Compound & Space group & Case & Theory & Remark & Result & measured \\
\hline
triclinic Zn$_2$In$_2$GaGe & P1 & biaxially strained by +1.6% in the (001) plane & DFT-r2SCAN & - & unit-cell edge length a 4.127 Å; unit cell dimension b 5.360 Å; lattice parameter c 6.247 Å; theoretical density 6.850 g/cm3; average nearest-neighbor distance ⟨d$_{NN}$⟩ 2.704 Å; shortest bond length from Ga to its first coordination sphere 2.686 Å & - \\
monoclinic ordered Cd$_{0.6}$Hg$_{0.4}$Se$_{0.4}$Te$_{0.6}$ & Cm & biaxially strained by +0.8% in the (001) plane & DFT-r2SCAN & - & unit-cell edge length a 7.914 Å; unit cell dimension b 4.569 Å; lattice parameter c 18.52 Å; theoretical density 6.409 g/cm3; average nearest-neighbor distance ⟨d$_{NN}$⟩ 2.750 Å; shortest bond length from Cd to its first coordination sphere 2.657 Å & - \\
tetragonal Nb$_5$WCo$_4$ & P4/mmm & uniaxial strain ε = -0.75% along [001] & DFT-r2SCAN & - & unit-cell edge length a 3.209 Å; lattice parameter c 14.14 Å; theoretical density 10.08 g/cm3; average nearest-neighbor distance ⟨d$_{NN}$⟩ 2.661 Å; shortest bond length from W to its first coordination sphere 2.756 Å; distance from W to its farthest first-shell neighbor 3.209 Å & - \\
tetragonal MgScTi$_4$Co$_6$ & I4/mmm & pressurized to 5 GPa & DFT-PBEsol & - & unit-cell edge length a 4.129 Å; lattice parameter c 17.93 Å; theoretical density 6.676 g/cm3; average nearest-neighbor distance ⟨d$_{NN}$⟩ 2.488 Å; shortest bond length from Co to its first coordination sphere 2.424 Å; distance from Co to its farthest first-shell neighbor 2.920 Å & - \\
trigonal ordered SnS$_{1.5}$Se$_{0.5}$ & P3m1 & biaxially strained by +2% in the (0001) plane & r2SCAN+D3(BJ) & - & unit-cell edge length a 3.774 Å; lattice parameter c 23.70 Å; theoretical density 4.687 g/cm3; average nearest-neighbor distance ⟨d$_{NN}$⟩ 2.618 Å; shortest bond length from S to its first coordination sphere 2.601 Å; distance from S to its farthest first-shell neighbor 2.606 Å & - \\
C14H16Cl2N2O6 & P-1 & +1.2% biaxial strain in the (100) plane & r2SCAN+D3(BJ) & - & unit-cell edge length a 4.891 Å; unit cell dimension b 7.259 Å; lattice parameter c 11.93 Å; theoretical density 1.649 g/cm3; average nearest-neighbor distance ⟨d$_{NN}$⟩ 1.161 Å; shortest bond length from C to its first coordination sphere 1.086 Å & C14H16Cl2N2O6 (P-1): a = 4.966, b = 7.477, c = 11.845 Å (single crystal, 180 K, single-crystal X-ray diffraction, on the paper's own axes) \\
triclinic C$_{12}$H$_{18}$Cd$_2$Cl$_4$N$_6$S$_2$ & P$\bar{1}$ & - & HSE06+D3 & - & unit-cell edge length a 7.796 Å; unit cell dimension b 8.645 Å; lattice parameter c 8.730 Å; theoretical density 2.097 g/cm3; average nearest-neighbor distance ⟨d$_{NN}$⟩ 1.341 Å & a = 7.744, b = 8.687, c = 8.756 Å (single crystal, 150 K, single-crystal X-ray diffraction, on the paper's own axes) \\
CuMoO4-III & P-1 & +1% biaxial strain in the (001) plane & DFT-r2SCAN & - & unit-cell edge length a 4.780 Å; unit cell dimension b 4.915 Å; lattice parameter c 5.815 Å; theoretical density 5.510 g/cm3; average nearest-neighbor distance ⟨d$_{NN}$⟩ 1.837 Å; shortest bond length from Cu to its first coordination sphere 1.933 Å & CuMoO4 (P-1): a = 4.737, b = 4.872, c = 5.864 Å (crystal structure determination, on the paper's own axes) \\
orthorhombic Lu$_3$AlO$_6$ & Cmc2$_1$ & - & DFT-HSE06 & - & unit-cell edge length a 8.692 Å; unit cell dimension b 10.88 Å; lattice parameter c 5.287 Å; theoretical density 8.611 g/cm3; average nearest-neighbor distance ⟨d$_{NN}$⟩ 1.967 Å & - \\
trigonal Nb$_2$VS$_2$Se$_4$ & P3m1 & - & rev-vdW-DF2 & - & unit-cell edge length a 3.361 Å; lattice parameter c 19.12 Å; theoretical density 5.473 g/cm3; average nearest-neighbor distance ⟨d$_{NN}$⟩ 2.529 Å & - \\
Ti3Si & Pmmn & - & DFT-r2SCAN & - & unit-cell edge length a 4.478 Å; unit cell dimension b 5.400 Å; lattice parameter c 5.116 Å; theoretical density 4.609 g/cm3; average nearest-neighbor distance ⟨d$_{NN}$⟩ 2.683 Å & - \\
monoclinic Hg$_2$Be$_3$Se$_3$Te$_2$ & Cm & - & DFT-HSE06 & - & unit-cell edge length a 13.39 Å; unit cell dimension b 3.996 Å; lattice parameter c 9.976 Å; theoretical density 6.507 g/cm3; average nearest-neighbor distance ⟨d$_{NN}$⟩ 2.369 Å; conventional-cell β 118.4 ° & - \\
monoclinic Na$_2$Se$_5$ & C2/m & - & DFT-HSE06 & - & unit-cell edge length a 9.401 Å; unit cell dimension b 7.946 Å; lattice parameter c 5.121 Å; theoretical density 4.143 g/cm3; average nearest-neighbor distance ⟨d$_{NN}$⟩ 2.591 Å; conventional-cell β 112.5 ° & - \\
tetragonal Fe$_5$Si$_7$ & I4mm & biaxially strained by -1% in the (001) plane & DFT-PBEsol & - & unit-cell edge length a 7.294 Å; lattice parameter c 5.532 Å; theoretical density 5.369 g/cm3; average nearest-neighbor distance ⟨d$_{NN}$⟩ 2.265 Å; shortest bond length from Fe to its first coordination sphere 2.168 Å; distance from Fe to its farthest first-shell neighbor 2.481 Å & - \\
monoclinic FrNa$_2$LiCu$_2$P$_2$ & C2/m & pressurized to 4 GPa & DFT-PBEsol & - & unit-cell edge length a 9.144 Å; unit cell dimension b 5.325 Å; lattice parameter c 7.083 Å; theoretical density 4.835 g/cm3; average nearest-neighbor distance ⟨d$_{NN}$⟩ 2.574 Å; shortest bond length from P to its first coordination sphere 2.198 Å & - \\
monoclinic PtNb$_2$Se$_6$ & C2/m & pressurized to 1 GPa & r2SCAN+D3(BJ) & - & unit-cell edge length a 12.33 Å; unit cell dimension b 3.368 Å; lattice parameter c 10.32 Å; theoretical density 7.355 g/cm3; average nearest-neighbor distance ⟨d$_{NN}$⟩ 2.521 Å; shortest bond length from Nb to its first coordination sphere 2.596 Å & - \\
tetragonal Y$_3$Co$_2$Zn & P4/mmm & - & DFT-PBEsol & - & unit-cell edge length a 3.341 Å; lattice parameter c 10.31 Å; theoretical density 6.487 g/cm3; average nearest-neighbor distance ⟨d$_{NN}$⟩ 2.882 Å & - \\
Ti3Co2Cu2 & I4/mmm & at 3 GPa & DFT-r2SCAN & - & unit-cell edge length a 3.020 Å; lattice parameter c 20.19 Å; theoretical density 7.009 g/cm3; average nearest-neighbor distance ⟨d$_{NN}$⟩ 2.539 Å & - \\
orthorhombic Nb$_2$WMo$_4$ & Fmm2 & uniaxial strain ε = +2.4% along [010] & DFT-r2SCAN & - & unit-cell edge length a 3.179 Å; unit cell dimension b 4.632 Å; lattice parameter c 31.22 Å; theoretical density 10.89 g/cm3; average nearest-neighbor distance ⟨d$_{NN}$⟩ 2.722 Å; shortest bond length from W to its first coordination sphere 2.698 Å & - \\
tetragonal Ba$_2$CdSe$_2$F$_2$ & P$\bar{4}$m2 & - & DFT-r2SCAN & - & unit-cell edge length a 4.290 Å; lattice parameter c 9.546 Å; theoretical density 5.511 g/cm3; average nearest-neighbor distance ⟨d$_{NN}$⟩ 2.665 Å & - \\
CoRhPt4 & Cmmm & - & DFT-PBEsol & - & unit-cell edge length a 3.826 Å; unit cell dimension b 11.55 Å; lattice parameter c 3.835 Å; theoretical density 18.46 g/cm3; average nearest-neighbor distance ⟨d$_{NN}$⟩ 2.660 Å & - \\
monoclinic Rb$_2$Ag$_2$HfTe$_4$ & C2/m & - & DFT-r2SCAN & - & unit-cell edge length a 16.44 Å; unit cell dimension b 4.367 Å; lattice parameter c 8.601 Å; theoretical density 6.170 g/cm3; average nearest-neighbor distance ⟨d$_{NN}$⟩ 3.026 Å; conventional-cell β 110.3 ° & - \\
hexagonal NbMnAs & P$\bar{6}$2m & - & DFT-PBEsol & not the ground state; doubtful: the cell's symmetry or starting geometry may have kept it from a lower structure & unit-cell edge length a 6.441 Å; lattice parameter c 3.526 Å; theoretical density 8.761 g/cm3; average nearest-neighbor distance ⟨d$_{NN}$⟩ 2.487 Å & - \\
triclinic Mg$_2$Zn$_3$S$_2$O$_3$ & P1 & - & DFT-HSE06 & - & unit-cell edge length a 4.965 Å; unit cell dimension b 5.971 Å; lattice parameter c 6.033 Å; theoretical density 3.976 g/cm3; average nearest-neighbor distance ⟨d$_{NN}$⟩ 2.054 Å & - \\